{"formula": "EuRu2GaAs", "sg": "I4mm", "case": "+1.5% biaxial strain in the (001) plane", "xc": "MACE-MPA-0 (machine-learned potential)", "strain energy [meV atom⁻¹]": 4.071, "average of the two in-plane principal stresses (tension taken as positive) [GPa]": 2.286}
{"formula": "BaCdAlSi2", "sg": "#156", "xc": "PBE", "E_f [eV/atom]": -0.12}
{"formula": "Rb3Gd2Cl9", "sg": "#164", "xc": "PBE+U", "largest single-site spin moment (m_max) [Bohr magnetons]": 6.850}
{"formula": "L21 TiCo2Sn", "case": "at p = 3 GPa", "xc": "LAK", "remark": "doubtful: the average over energy may be far from the value at the Fermi level itself, and can even change the other way", "DOS spin polarization near EF [%]": 98.53}
{"formula": "L12 PdCu3", "sg": "#221", "case": "using the AuCu3 cell parameters", "xc": "EAM (force field)", "bulk elastic modulus [GPa]": 112}
{"formula": "NiCuGe2", "sg": "Pnnm", "xc": "PBEsol", "density of states N(E) averaged over approximately EF ± 0.2 eV [states/eV per atom]": 0.381}
{"formula": "Zr2TiSe6", "sg": "P-3m1", "xc": "MACE-MPA-0 (machine-learned potential)", "second-order elastic constant C44 [GPa]": 18.44}
{"formula": "CuSb2GaSe5", "sg": "#156", "xc": "optB88-vdW", "mean atomic volume [Å³ per atom]": 24.2}
{"formula": "CsCl-type AuZn", "xc": "vdW-DF-cx", "mean atomic volume [Å³ per atom]": 15.1, "expt.": "volume 15.58 Å³/atom (diffraction)"}
{"formula": "Mg2ZnO3", "sg": "C2/m", "case": "-0.75% biaxial strain in the (001) plane", "xc": "PBE", "hole effective mass (harmonic mean over directions) [m₀]": 1.984, "strain energy [meV atom⁻¹]": 1.308, "average of the two in-plane principal stresses (tension taken as positive) [GPa]": -2.607}
{"formula": "Nb2CN", "sg": "#123", "case": "+3% [001]/[110] shear strain", "xc": "r2SCAN+rVV10", "remark": "doubtful: the differences between the cells may be largely numerical noise or rounding", "density of states N(E) averaged over approximately EF ± 0.2 eV [states/eV per atom]": 0.433}
{"formula": "γ-CuTi-type ZrAg", "xc": "r2SCAN", "bulk elastic modulus [GPa]": 115}
{"formula": "MgBe2P2", "sg": "#164", "case": "using the MgBe2As2 cell parameters", "xc": "PBEsol", "mean nearest-neighbour (NN) spacing [Å]": 2.374, "mean P-site bond distance (CN = 4) [Å]": 2.273}
{"formula": "Ga2AlSb3", "sg": "P3m1", "xc": "PET-MAD-S 1.6+D3(BJ) (machine-learned potential)", "Voigt–Reuss–Hill shear modulus [GPa]": 27.39, "Young's modulus (Voigt–Reuss–Hill average) [GPa]": 69.89, "second-order elastic constant C11 [GPa]": 94.82, "second-order elastic constant C12 [GPa]": 33.57, "second-order elastic constant C13 [GPa]": 27.40, "second-order elastic constant C33 [GPa]": 101.2}
{"formula": "La3TiAl2O9", "sg": "#123", "xc": "SCAN", "magnetic moment per atom [μB/atom]": 0.05}
{"formula": "CoNiTi2O6", "sg": "R3", "case": "+6.75% shear strain between [1-100] and [11-20]", "xc": "PBE", "mean nearest-neighbour (NN) spacing [Å]": 1.910, "shortest bond length from Ni to its first coordination sphere [Å]": 2.026, "maximum first-shell bond length around nickel [Å]": 2.131}
{"formula": "GeSiO4", "sg": "#44", "case": "at p = 2.5 GPa", "xc": "GLLB-SC", "average electron effective mass [m₀]": 0.69}
{"formula": "DyVPt2", "sg": "#62", "xc": "PBE", "E_f [eV/atom]": -0.76}
{"formula": "Sc2RuFeO6", "sg": "#12", "xc": "SCAN", "density of states N(E) averaged over approximately EF ± 0.2 eV [states/eV per atom]": 0.246, "DOS spin polarization near EF [%]": -81.59, "largest single-site spin moment (m_max) [Bohr magnetons]": 3.826}
{"formula": "Cd3HgTe4", "sg": "#215", "xc": "LDA", "bulk elastic modulus [GPa]": 45}
{"formula": "CsBiZr2O6", "sg": "#123", "xc": "PBE", "average electron effective mass [m₀]": 0.38}
{"formula": "AuCu5Sn6", "sg": "P-3m1", "case": "+3% biaxial strain in the (10-10) plane", "xc": "PBEsol", "c [Å]": 15.68, "ρ [g cm⁻³]": 8.682, "mean nearest-neighbour (NN) spacing [Å]": 2.639, "shortest bond length from Cu to its first coordination sphere [Å]": 2.541, "strain perpendicular to the (10-10) plane [%]": -2.902}
{"formula": "Co3Cu4", "sg": "R-3m", "case": "+3% biaxial strain in the (0001) plane", "xc": "LDA", "density of states N(E) averaged over approximately EF ± 0.2 eV [states/eV per atom]": 1.050, "DOS spin polarization near EF [%]": -64.30, "largest single-site spin moment (m_max) [Bohr magnetons]": 1.455}
{"formula": "Sn3ZnO4", "case": "free-standing 2D crystal", "xc": "revPBE+D3(BJ)", "remark": "doubtful", "EA [eV]": 2.60}
{"formula": "MgZn3O4", "sg": "#121", "case": "+0.75% equibiaxial strain in (100)", "xc": "PET-OMat-S (machine-learned potential)", "mean atomic volume [Å³ per atom]": 12.4}
{"formula": "GeV3C3Sn", "sg": "Pmm2", "case": "at 6 GPa", "xc": "PBEsol", "density of states N(E) averaged over approximately EF ± 0.2 eV [states/eV per atom]": 0.503}
{"formula": "SnS", "sg": "R3m", "xc": "rev-vdW-DF2", "mean atomic volume [Å³ per atom]": 24.6, "expt.": "SnS (Pnma): volume 24.31 Å³/atom (diffraction)"}
{"formula": "Co6PtNi", "sg": "#123", "xc": "vdW-DF-cx", "magnetic moment per atom [μB/atom]": 1.37}
{"formula": "HfSeTe", "case": "free-standing 2D crystal, in-plane strain: +0.75%, biaxial", "xc": "RPBE", "EA [eV]": 4.59}
{"formula": "In4TeSe2S", "sg": "#156", "xc": "LDA", "E_f [eV/atom]": -0.44}
{"formula": "BiNbO4", "sg": "#65", "xc": "r2SCAN", "average electron effective mass [m₀]": 0.61}
{"formula": "huntite-type YGa3B4O12", "xc": "MACE-MPA-0 (machine-learned potential)", "E_f [eV/atom]": -2.53}